Calculated properties

[PBE] Cs2CdCl2F2 (I4/mmm): elastic tensor component C44 = 5.77 GPa, isotropic Poisson ratio (VRH) = 0.333, aggregate compressional wave velocity VP = 2.853 km/s, transverse elastic wave velocity in the polycrystal = 1.427 km/s, θD^el = 152.4 K, highest zone-center phonon frequency of the computed cell = 342.9 cm⁻¹
[LDA] Ag5Pb2O6 (No. 162), neutral antisite silver on the lead sublattice, 26-atom host supercell: mean density of states in a window of roughly ±0.4 eV centred on EF = 0.242 states/eV per atom
[LDA] Ge3Si3N8 (No. 6): a-axis lattice constant = 7.772 Å, lattice parameter b = 2.977 Å, length of lattice vector c = 7.797 Å
[PBE] HfTiN2 (No. 187), neutral hafnium vacancy, 36-atom host supercell: mean radial shift ⟨Δr⟩ of the defect's first neighbours (negative if inward) = 0.082 Å, maximum host-atom displacement = 0.084 Å
[PBEsol] MgZn3S4(11-20) surface (No. 156), film 5.7 angstroms in thickness: calculated minimum direct band gap = 2.874 eV [experimental value: Zn0.75Mg0.25S (alloy, P63mc): band gap 3.95 eV (film, 300 K, optical transmission)]
[PW91] Ti3CN2 (No. 164): mean density of states in a window of roughly ±0.4 eV centred on EF = 0.372 states/eV per atom
[PET-OMat-S (machine-learned potential)] AgCuS2 (No. 14) (remark: doubtful: it relaxed to a cell whose proportions differ from the given one's by over 8%): B0 = 40 GPa
[PBEsol] ZnSiAsSb (R3m), (11-20) surface, 8.2 Å film: γ_surf = 0.63 J/m^2